First-principles data

1. β-SrCN2 (space group R-3m), +1.6% biaxial strain in the (0001) plane, other dimensions held: mBJ (remark: doubtful) CBM effective mass 0.75 m_0
2. Ca2N2Zn (space group I4/mmm): DFT-PBEsol CBM effective mass 1.21 m_0
3. InAl2N3 (space group I-4m2), -4.5% biaxial strain in the (001) plane: GLLB-SC CBM effective mass 0.26 m_0
4. geikielite (magnesium metatitanate) (space group R-3): DFT (r2SCAN) (remark: doubtful) CBM effective mass 3.81 m_0
5. AlN2Sc (space group R3m): DFT-PBE CBM effective mass 1.77 m_0
6. BeZnSe2 (space group R3m), +1% biaxial strain in the (0001) plane: DFT-PBE CBM effective mass 0.16 m_0
7. antifluorite lithium selenide (space group Fm-3m): PW91 CBM effective mass 0.30 m_0
8. rutile stannic oxide (space group P42/mnm), ε_biax = +1.5% in the (001) plane, all other strains zero: DFT-PBEsol CBM effective mass 0.16 m_0; vs measured: unstrained SnO2 (P42/mnm): electron mass 0.3 m_e (density-of-states)
9. InN3ScY (space group P3m1): DFT-PBEsol CBM effective mass 0.47 m_0
10. rock-salt sodium bromide, ε_biax = -1.5% in the (110) plane, all other strains zero: SCAN CBM effective mass 0.32 m_0
11. aluminum nitride (AlN), ε_biax = +2% in the (0001) plane, all other strains zero: DFT-PBEsol CBM effective mass 0.28 m_0
12. wurtzite cadmium selenide: DFT-PBE CBM effective mass 0.05 m_0; vs measured: electron mass 0.13 m_e (mean value)
13. TlYS2 (space group R-3m), on the lattice of KYS2: rVV10 CBM effective mass 0.70 m_0
14. gallium(III) phosphide (GaP), under an applied pressure of 1.5 GPa: RPBE CBM effective mass 0.10 m_0; vs measured: GaP (F-43m) at ambient pressure: electron mass 0.35 m_e (298 K)
15. calcite-type scandium borate, under an applied pressure of 4.5 GPa: DFT-PBEsol CBM effective mass 1.35 m_0
16. BaCu2S2 (space group I4/mmm): DFT-PBEsol CBM effective mass 0.18 m_0
17. MgPb2S2Se (space group I4/mmm): DFT-PBE CBM effective mass 0.25 m_0
18. Li2CN2 (space group I4/mmm), at 3 GPa: rSCAN CBM effective mass 0.70 m_0
19. cotunnite-type barium bromide: DFT (LDA) CBM effective mass 0.60 m_0
20. wurtzite zinc(II) sulfide (space group P63mc), -3% (0001) biaxial strain: DFT-PBE CBM effective mass 0.19 m_0; vs measured: unstrained ZnS (P63mc): electron mass 0.28 m_e (experimental value quoted from Madelung's 1992 compilation)
21. barium antimonate (BaSb2O6) (space group P-31m): DFT (LDA) CBM effective mass 0.42 m_0
22. Al2AsInP2 (space group I-4m2): PBE+D3(BJ) (remark: doubtful) CBM effective mass 0.34 m_0
23. ZnO (space group F-43m), -1.2% uniaxial strain along [110]: DFT-PBE CBM effective mass 0.12 m_0; vs measured: unstrained ZnO (wurtzite, P63mc): electron mass 0.28 m_e (isotropic)
24. InN2Sc (space group P-4m2): DFT-PBE CBM effective mass 0.28 m_0